Compound  Symmetry  Case  Method  Remark  Result  experiment
Y3GeN3O2  Fmm2, no. 42  +0.75% (001) biaxial strain  DFT-r2SCAN  -  average volume per atom 12.7 A^3/atom  -
Mn3IrP  P-4m2, no. 115  -  DFT-PBE  -  average volume per atom 16.0 A^3/atom  -
TiMoN2  P63/mmc  -  PET-OMat-S (machine-learned potential)  -  bulk modulus B_0 304 GPa  -
Ca2TiPbO6  P4/mmm, no. 123  -  MACE-MPA-0 (machine-learned potential)  -  bulk modulus B_0 146 GPa  -
HfTi3N4  Cmmm, no. 65  -1% (001) biaxial strain  DFT-PBEsol  -  largest Hf–ligand distance in the first coordination shell 2.175 Å; perpendicular strain ε_⊥ along the (001) normal 0.665 %  -
EuRu2BP  Cmcm, no. 63  -  PBE+U  -  largest local spin magnetic moment μ_spin 6.620 μ_B  -
ZrTiC2  P4/mmm, no. 123  -  PET-OMAD-S (machine-learned potential)  -  bulk modulus B_0 223 GPa  -
ScAlN2  P3m1, no. 156  -3% (0001) biaxial strain  DFT-PBEsol  -  relative permittivity ε_r (electronic contribution, averaged over directions) 5.933  -
NiAs-type chromium(II) telluride  -  spins antiparallel between neighbouring (10-10) planes  DFT-PBE  -  net spin moment 0.00 μB per atom  CrTe (P63/mmc): saturation moment per atom = 1.25 μB
Cd4SSeTe2  R3m, no. 160  +1.5% (0001) biaxial strain  PET-OMat-S+D3(BJ) (machine-learned potential)  -  strain-induced change in total energy 3.139 meV atom⁻¹; average in-plane stress (tensile positive) 1.087 GPa  -
InSc2N3  P-3m1, no. 164  +0.8% (0001) biaxial strain  DFT-PBE  -  computed minimum vertical band gap 2.180 eV  -
titanium orthosilicate (TiSiO4)  P2, no. 3  +2% (010) biaxial strain  DFT-PBE  -  average volume per atom 17.2 A^3/atom  -
Fe3Co4  R-3m, no. 166  uniaxial strain ε = +1.6% along [11-20]  DFT (LDA)  -  lattice parameter c 40.84 Å; density 9.895 g/cc; average nearest-neighbor distance 2.373 Å; minimum first-shell distance around Fe 2.364 Å; largest Fe–ligand distance in the first coordination shell 2.421 Å; average strain perpendicular to the loading direction -0.359 %  -
1T-TiSe2  P-3m1  +2% biaxial strain in the (0001) plane  PBE+D3(BJ)  without LO-TO splitting  highest optical phonon frequency at Γ 298 cm⁻¹  -
rutile niobium(IV) oxide  -  -  SevenNet-0 (machine-learned potential)  -  bulk modulus B_0 222 GPa  NbO2 (distorted rutile (alpha), I41/a): bulk modulus = 230 GPa (powder, equation of state from x-ray diffraction)
NiPdGe2  Pmn2_1, no. 31  -4.5% (001) biaxial strain  DFT-PBEsol  -  computed band-gap energy 0.00 eV  -
ZnHgSe2  P-4m2  -  DFT (LDA)  without LO-TO splitting  highest optical phonon frequency at Γ 215 cm⁻¹  -
demicheleite-(Cl) (BiSCl)  Pnma  -  DFT (LDA)  -  average volume per atom 24.3 A^3/atom  volume = 25.79 Å³/atom (diffraction)
Al2PSb  R3m, no. 160  under 2 GPa  GW (G0W0 from PBEsol)  -  computed band-gap energy 1.01 eV  -
PdNiSi2  Pmm2, no. 25  uniaxial strain ε = -0.75% along [001]  PET-OMat-S (machine-learned potential)  doubtful  average volume per atom 13.0 A^3/atom  -
Sc2In2GaN5  R3m, no. 160  -  MACE-MPA-0 (machine-learned potential)  -  lowest Γ-point phonon frequency excluding acoustic modes (imaginary reported as negative) 71.38 cm⁻¹  -
HfTiGe2  Cmmm  -  r2SCAN+rVV10  -  D(E) averaged from about 0.2 eV below to about 0.2 eV above E_F 0.415 states/eV per atom; mean Fermi velocity ⟨v_F⟩ 4.246 10⁵ m/s  -
Sr3Ni6P2Sb4  Immm, no. 71  -  DFT-PBE  -  net spin moment 0.00 μB per atom  -
GaBP2  P-6m2, no. 187  -  DFT (LDA)  -  average volume per atom 19.4 A^3/atom  -